Computed values

* SnSi4O9 in C2: r2SCAN+rVV10 mean atomic volume 11.0 Å³ per atom
* AgAuSnO2 in C2/c: PBEsol mean atomic volume 16.3 Å³ per atom
* In5Ga2Sb7 in R3m: MACE-MPA-0 (machine-learned potential) mean atomic volume 34.3 Å³ per atom
* Cs₂KMoBr₆ in Fm3̄m: HSE06 mean atomic volume 38.0 Å³ per atom
* Ag₅FCl₄ in I4/mmm, +2.4% isotropic strain within the (001) plane: PBEsol mean atomic volume 20.9 Å³ per atom
* C₅H₉Br₄Hg₂NO₂ in P1: r2SCAN+D3(BJ) mean atomic volume 14.5 Å³ per atom
* copper(II) oxide (CuO) in C2/m: LDA mean atomic volume 9.4 Å³ per atom [measured: CuO (C2/c): volume = 10.13 Å³/atom (diffraction)]
* In4BPAs4 in Imm2: vdW-DF2 mean atomic volume 27.7 Å³ per atom
* Ge₂Te₃ in P3̄1m, +0.5% [0001] uniaxial strain: r2SCAN+rVV10 mean atomic volume 29.7 Å³ per atom
* Ba₂CuAgSb₂ in P6̄m2: r²SCAN mean atomic volume 30.7 Å³ per atom
* VMo3B4 in Pm: PBEsol mean atomic volume 9.9 Å³ per atom
* BaCaMg4Bi4 in Cmme: r2SCAN+D3(BJ) mean atomic volume 30.4 Å³ per atom
* elemental silicon (Si) in C2/m, +3.6% isotropic strain within the (010) plane: PET-MAD-S 1.6 (machine-learned potential) mean atomic volume 22.2 Å³ per atom [measured: unstrained Si (Fd-3m): volume = 20.02 Å³/atom (diffraction)]
* NbNiGe in Pnma, -2% biaxial strain in the (001) plane: r²SCAN mean atomic volume 13.8 Å³ per atom
* rhombohedral double perovskite Ba₂BiTaO₆, at a pressure of 4 GPa: PET-OMAD-S (machine-learned potential) mean atomic volume 15.1 Å³ per atom
* C₆H₈Cl₂N₂Pd in P2/c: rVV10 mean atomic volume 11.3 Å³ per atom [measured: volume = 11.60 Å³/atom (296 K, diffraction)]